Li2C2O4 (P21/c): theory against experiment

### Formation energy
| source | value | notes |
|---|---|---|
| HSE06+D3 | -1.687 eV/atom | calculated |
| LDA | -1.928 eV/atom | calculated |
| SevenNet-0 (machine-learned potential) | -1.657 eV/atom | calculated |
| r2SCAN | -1.715 eV/atom | calculated |
| r²SCAN+rVV10 | -1.744 eV/atom | calculated |
| PBEsol | -1.673 eV/atom | calculated |
| HSE06 | -1.65 eV/atom | calculated |
| measured | -1375 kJ/mol, or -1.782 eV/atom | formation enthalpy, powder, 298.15 K, solution calorimetry |